formula, space group, system, experimental value, method, remark, computed band gap [eV]
trigonal GeS3Sn2, "P-3m1, no. 164", -, -, HSE06, "doubtful: the step to a band edge, which was taken from another method's bands, may not hold here", 0.0
wurtzite cadmium(II) telluride, "P6_3mc, no. 186", -, "CdTe (P63mc): band gap = 1.47 eV (film, UV-Vis absorption)", HSE06, -, 1.6
Mo3AlC2, P63/mmc, +1.2% biaxial strain in the (0001) plane, -, AM05, -, 0.0
tetragonal Cu2NbTi, "P4mm, no. 99", -, -, optB88-vdW, -, 0.0
monoclinic osmium(VIII) oxide, "C2/c, no. 15", -, -, HSE06, -, 4.4
monoclinic CdMgSe4Zn2, "Pm, no. 6", -, -, HSE06@PBE, -, 2.0
CrVS4, P-6m2, -1.5% biaxial strain in the (0001) plane, -, PBE+D3(BJ), -, 0.0
orthorhombic GeO8Si3, "Pmmm, no. 47", at 15 GPa, -, LDA, -, 4.5
zincblende boron monophosphide, "F-43m, no. 216", -, "band gap = 2.0 eV (adamantine, 300 K)", GW (G₀W₀@PBE), -, 1.9
SnGeO4, Pmn21, "+2% biaxial strain in the (010) plane, other dimensions held", -, HSE06@PBE, -, 1.8
V2TaNbO8, Imm2, -0.8% uniaxial strain along [010], -, PBE, -, 0.0
tetragonal potassium tetrafluorogallate, "I-4m2, no. 119", -, -, PBEsol, -, 4.9
WS2, -, "sheet, +1.6% uniaxial strain in its plane, at right angles to a shortest lattice vector", -, GFN1-xTB (tight binding), -, 2.0
hexagonal Mo2ReS8V, "P-6m2, no. 187", -, -, HSEsol, -, 0.0
orthorhombic KO6YZr2, "Amm2, no. 38", -, -, HSEsol, -, 5.2
In2GaAlO6, R3, -, -, LDA, -, 2.2
rhombohedral GeSi, "R-3m, no. 166", -, "Si0.5Ge0.5 (alloy, amorphous): optical gap = 1.43 eV (film, hydrogenated a-Si,Ge:H, about 50 at.% Ge, magnetron sputtered, Tauc plot)", LDA, -, 0.3
orthorhombic Au2Cu2In3Sn, "Pmm2, no. 25", -0.5% biaxial strain in the (001) plane, -, r2SCAN, -, 0.0
trigonal AlN3Sc2, "P-3m1, no. 164", -, -, GW (G₀W₀@PBE), -, 1.3
rhombohedral GaInTe2, "R-3m, no. 166", -, -, RPBE, -, 0.0
orthorhombic B2CoFePt2, "Fmm2, no. 42", -, -, revTPSS, -, 0.0
trigonal CdTe2Zn, "P3m1, no. 156", -, -, HSE06@PBE, -, 1.3
cubic MgO8Zn4, "F-43m, no. 216", -, -, revPBE, -, 0.0
tetragonal Al2GaP3, "I-4m2, no. 119", on the lattice of GaAl2As3, -, r2SCAN, -, 2.0
orthorhombic NiPdPtRu, "Pmmm, no. 47", +3% shear strain between [001] and [010], -, PBEsol, -, 0.0
tetragonal Pd6ScTa, "P4/mmm, no. 123", "+3% uniaxial strain along [110], other dimensions held", -, PBE, -, 0.0
trigonal BaS3Sr2, "P-3m1, no. 164", -, -, AM05, -, 2.1
GeO2Ta2, -, 2D form, -, MS2, -, 0.0
Bi2GeTe4, -, "2D form, +1% biaxial strain in its plane", -, HSE06, -, 0.6
monoclinic hafnium zirconate, "Pc, no. 7", -, -, HSE06@PBE, -, 6.0
TiSTe, -, "sheet, +1.5% uniaxial strain in its plane, at right angles to a shortest lattice vector", -, PBEsol, -, 0.0
hexagonal AgCuInNi3, "P-6m2, no. 187", -, -, PBE, -, 0.0